Calculated properties

compound & symmetry & case & measured & theory & remark & result \\
\hline
TiO2 & P42/nmc, tetragonal & - & TiO2 (phase not stated): band gap 3.12 eV (300 K) & HSEsol & - & calculated band gap Eg 3.86 eV \\
TiNbSiGe & Cm, monoclinic & neutral H interstitial (H_{i}), 32-atom cell, μi = μi(pure element) & - & r2SCAN & - & E_form 0.83 eV \\
TaNbC2 & R-3m, rhombohedral & neutral Nb on the Ta site (NbTa), calculated in a cell of 28 atoms & - & PBEsol & - & density of electronic states g(E) within roughly 0.4 eV on either side of the Fermi level 0.337 states/eV per atom \\
AlBN2 & Cm & (010) surface, 8.2 Å film & - & PBE & - & E_surf 1.34 J/m^2 \\
α-PbF2 & - & (001) facet, 11.5 Å thick & bulk PbF2 (phase not stated): band gap 5.8 eV (300 K) & PBEsol & - & calculated band gap Eg 4.24 eV \\
β-Si3N4 & P63/m & Ge substituting for N (site 1 of 2), 1 in 16 & - & MACE-MPA-0 (machine-learned potential) & - & substitution energy 6.94 eV \\
Sr2HfZrO6 & I4/m, tetragonal & (100) facet, 8.6 Å thick & - & HSE06@PBE & - & calculated band gap Eg 5.27 eV \\
PtNi3Si4 & Pm & neutral Ni vacancy (site 2 of 3), 32-atom cell, from the pure elements & - & r2SCAN & doubtful: it includes the strain energy of another functional's geometry & E_form 2.03 eV \\
wurtzite InP & - & (10-10) facet, 10.7 Å thick & InP (zinc blende, F-43m): electron affinity 4.38 eV (300 K) & r2SCAN & - & electron affinity (EA) 3.99 eV \\
SrCd2As2 & P-3m1 & - & - & SevenNet-l3i5 (machine-learned potential) & - & volume 26.6 Å3/atom \\
Ga2TeSe & P3m1, trigonal & - & GaTe0.5Se0.5 (alloy, monoclinic, C2/m): band gap 1.8 eV (nanostructure, photoluminescence) & PBE0@PBE & - & calculated band gap Eg 1.36 eV \\
rocksalt ScAs & Fm-3m, cubic & - & volume 20.39 Å³/atom (diffraction) & r2SCAN & - & volume 20.6 Å3/atom \\
SnGeTe2 & Cm, monoclinic & (010) facet, 6.4 Å thick & - & PBEsol & - & electron affinity (EA) 4.26 eV \\
Ga2Al3As5 & Cm & Si substituting for Ga (site 2 of 2), 1 in 6 & - & r2SCAN & doubtful & substitution energy 1.84 eV \\
Sb2SeTe2 & R3m, rhombohedral & two-dimensional structure, 1 ML & - & HSE06@PBE & doubtful & electron affinity (EA) 3.82 eV \\
AlN & F-43m & P substituting for N, 1 in 27 & undoped AlN (zinc blende, F-43m): band gap 5.34 eV (indirect) & AM05 & - & calculated largest energy gap near the Fermi level 2.148 eV; calculated E_LUMO − E_HOMO 2.148 eV \\
In2PAs & P213, cubic & (001) facet, 7.4 Å thick & - & r2SCAN & doubtful: the cells may differ in a second way, such as a distortion that only some of them made, so their differences needn't come from the stated change & VBM depth below vacuum 5.50 eV \\
Li8SiGeO8 & Amm2, orthorhombic & - & - & HSE06 & - & calculated band gap Eg 6.53 eV \\
Cu3Sn & - & (0001)-cut slab, approximately 8 Å thick & - & PBE & - & density of electronic states g(E) within roughly 0.2 eV on either side of the Fermi level 0.317 states/eV per atom \\
RuCo2 & P-3m1, trigonal & (0001) facet, 18.3 Å thick & - & PBEsol & not the ground state & vacuum work function 5.05 eV \\
PbS & - & (001) film, about 15 Å thick, with Sn for the outermost Pb & - & LDA & - & electron affinity (EA) 4.27 eV \\
LuGa3 & Pm-3m & (111) surface, 9.6 Å film & - & r2SCAN & doubtful & density of electronic states g(E) within roughly 0.2 eV on either side of the Fermi level 0.510 states/eV per atom \\
SnCd2Te3 & I4/mmm & (100) surface, 4.4 Å film & - & LDA & - & electron affinity (EA) 4.31 eV \\
PbCdSeTe & R3m, rhombohedral & (11-20) facet, 6.5 Å thick & - & PBE & - & calculated band gap Eg 1.62 eV \\
Pt3Bi2S2 & I213, cubic & - & - & r2SCAN & - & density of electronic states g(E) within roughly 0.4 eV on either side of the Fermi level 0.228 states/eV per atom \\
BiInSe3 & R3m & - & - & MACE-MPA-0+D3(BJ) (machine-learned potential) & - & volume 26.7 Å3/atom \\
WTeSe & Pm, monoclinic & - & - & PBE+D3(BJ) & - & density of electronic states g(E) within roughly 0.4 eV on either side of the Fermi level 0.263 states/eV per atom \\
zinc-blende AlP & F-43m & (110) surface, 9.7 Å film & - & PBE & - & electron affinity (EA) 4.61 eV \\
CoMg4O5 & Immm, orthorhombic & - & - & PBE & - & volume 9.6 Å3/atom \\
Ti3CN2 & P-3m1, trigonal & - & - & MACE-MPA-0 (machine-learned potential) & - & arithmetic mean of the Voigt and Reuss shear moduli 194.2 GPa; Hill-averaged Young's modulus 471.3 GPa; C11 525.1 GPa; C12 138.5 GPa; C13 158.6 GPa; C33 503.6 GPa \\
Zn8S5Se3 & P3m1 & P substituting for S (site 1 of 5), 6.67% P & - & PBEsol & - & length of lattice vector a 3.851 Å; unit cell dimension c 25.34 Å; avg. dopant–NN distance (4 neighbors) 2.296 Å; relative variation of the volume per atom 0.051 % \\
Ta3VW2N6 & Pmm2, orthorhombic & - & - & PBEsol+U & - & density of electronic states g(E) within roughly 0.4 eV on either side of the Fermi level 0.338 states/eV per atom \\